Simulation summary

* Hf3Zr3C2N4 (space group P3m1): optB88-vdW N(E) within ~0.4 eV of E_F 0.268 states/eV per atom
* D019 WIr3 (space group P63/mmc): vdW-DF2 cell volume per atom 15.9 Å³/atom [experiment: volume 14.35 Å³/atom (diffraction)]
* VTaC₂, slab cut parallel to the (100) plane, thickness of about 13 Å, with substitution of the outermost V by Nb: GGA-PBEsol work function Φ 3.69 eV
* AlSiTe (space group No. 166), ultrathin sheet, number of layers: 2: EV93 electron affinity 2.83 eV